Calculated properties

When AlNiMn2 (P4mm) is calculated with r²SCAN+rVV10, the enthalpy of formation is -0.3 eV/atom. We ran HSEsol on SnCdTl2Se4 (I-42m) and found that its enthalpy of formation is -0.5 eV/atom. When perovskite NiLaO3 (R-3c) (double counting: following, kelvin: 600) is calculated with PBEsol+DMFT at 600 K with no U on the anions, paramagnetic, the paramagnetic DMFT band gap is 0.2 eV, the largest persistent on-site moment along one axis in the paramagnetic DMFT solution is 1.3 μ_B and the largest instantaneous local magnetic moment along one axis from DMFT is 1.60 μ_B. Experiment gives NiLaO3 (R-3c) a band gap of 0 eV (a metal, no gap). We ran r²SCAN on Nb7Al2O11 (P-3m1) and found that its volume is 11 Å³ per atom. When barium thiosilicate (P21/m) is calculated with PBE, the enthalpy of formation is -1.6 eV/atom. When CoNiS4 (P21/c) is calculated with PBE, the volume is 14 Å³ per atom. We ran r²SCAN+rVV10 on MnNi2S3 (P63/mmc) and found that its largest site-resolved magnetic moment is 4.12 μ_B, its μ0M is 0.00 T and its min(E_non-FM) − EFM is -84 meV per magnetic atom. When Ni2KGe2 (I4/mmm) is calculated with r²SCAN+rVV10, the density is 5.11 g cm⁻³, the formation energy ΔEcp relative to the most competing phases is 126 meV/atom, the E_coh is 3.93 eV/atom and the density of states at the Fermi level is 0.53 per eV per atom. When Li5AlS4 (P21/m) is calculated with PBE, the K0 is 34 GPa. When SnPtZr (F-43m) is calculated with the RPA on formation and cohesion (on PBE's orbitals), the formation energy in the random phase approximation is -1.13 eV/atom. We ran r²SCAN on NpK2F8 (I4/mmm) (remark: the magnetic order is undecided) and found that its total magnetic moment per atom is 0.1 μB per atom. We ran r²SCAN on HgS2O7 (P21/c) and found that its calculated bandgap is 3.4 eV. We ran r²SCAN+D4 on Au3IrI6 (R-3) and found that its total magnetic moment per atom is 0.0 μB per atom. When Pb9Cs4 (I4mm) is calculated with PBE, the calculated bandgap is 1.1 eV. We ran r²SCAN+rVV10 on Mn2P (P4/nmm) and found that its volume is 13 Å³ per atom. In the lab, Mn2P (P-62m) shows a volume of 12.26 Å³/atom (diffraction). When B9C2N9 (P3m1) is calculated with r²SCAN, the volume is 6 Å³ per atom.